First-principles data

AM05 run on Co2NBr (P3m1) finished: calculated energy gap = 0.0 eV
r²SCAN run on CdZn2S3 (P3m1), +2.4% biaxial strain in the (0001) plane, other dimensions held finished: calculated energy gap = 1.7 eV
HSE06 run on trigonal MgB₂H₈ (P3̄m1, trigonal) finished: calculated energy gap = 6.1 eV
HSE06 run on monoclinic Zr₂I₃Br₃ (Pm, monoclinic) finished: calculated energy gap = 0.0 eV
rev-vdW-DF2 run on orthorhombic W₃MoTe₈ (Pmm2, orthorhombic), (010)-plane biaxial strain: -1.5% finished: calculated energy gap = 0.7 eV
WC run on B2 cobalt aluminide (Pm3̄m, cubic), (001)-plane biaxial strain: +1% finished: calculated energy gap = 0.0 eV [observed: unstrained CoAl (Pm-3m): band gap 0 eV (metallic, no gap)]
HSE06@PBE run on monoclinic lanthanum lutetium oxide (LaLuO₃) (P2₁/m, monoclinic) finished: calculated energy gap = 5.9 eV [observed: LaLuO3 (perovskite, Pnma): optical gap 5.6 eV]
r²SCAN run on 2H delafossite silver cobalt oxide, (0001)-plane biaxial strain: +2.25%, cell clamped out of plane finished: calculated energy gap = 1.1 eV
PBEsol run on Li2PdO2 (Immm) finished: calculated energy gap = 1.2 eV
PBE run on germanium monosulfide (GeS), 2D form, under an in-plane biaxial strain of +1.2% (remark: doubtful: it relaxed to a cell whose proportions differ from the given one's by over 8%) finished: calculated energy gap = 1.8 eV
PBEsol run on monoclinic Au₂Ag₃In₅Sn₂ (Cm, monoclinic), (001)-plane biaxial strain: +2% finished: calculated energy gap = 0.0 eV
WC run on monoclinic HfO2 (P21/c), at 7.5 GPa finished: calculated energy gap = 4.3 eV [observed: HfO2 (monoclinic, P21/c) at ambient pressure: band gap 5.8 eV]
PBE run on monoclinic MnCoB₈ (P2/m, monoclinic), (001)-plane biaxial strain: -1.5% finished: calculated energy gap = 0.0 eV
PBE+D3(BJ) run on Zn4SSe2Te (P3m1) finished: calculated energy gap = 0.4 eV
rSCAN run on hexagonal La₂ZrN₂S₂ (P6̄m2, hexagonal) finished: calculated energy gap = 0.6 eV
AM05 run on Ba2Mn2Sb2O (P63/mmc), +2% biaxial strain in the (0001) plane, other dimensions held finished: calculated energy gap = 0.0 eV [observed: unstrained Ba2Mn2Sb2O (P63/mmc): band gap 0.59 eV (single crystal, transport gap)]